Computed values

[PBE+D3(BJ)] monoclinic HfPt3Te8 (C2/m, #12): volume = 25.9 Å³/atom
[DFT (r2SCAN)] orthorhombic Mg2SiO4 (Pbam, #55): volume = 8.8 Å³/atom; vs expt.: Mg2SiO4 (Pnma): volume 10.37 Å³/atom (295 K, diffraction)
[DFT (r2SCAN)] trigonal Ga2AlSbAs2 (P3m1, #156): volume = 24.9 Å³/atom
[DFT (r2SCAN)] tetragonal SrLaScO4 (I4mm, #107): volume = 14.7 Å³/atom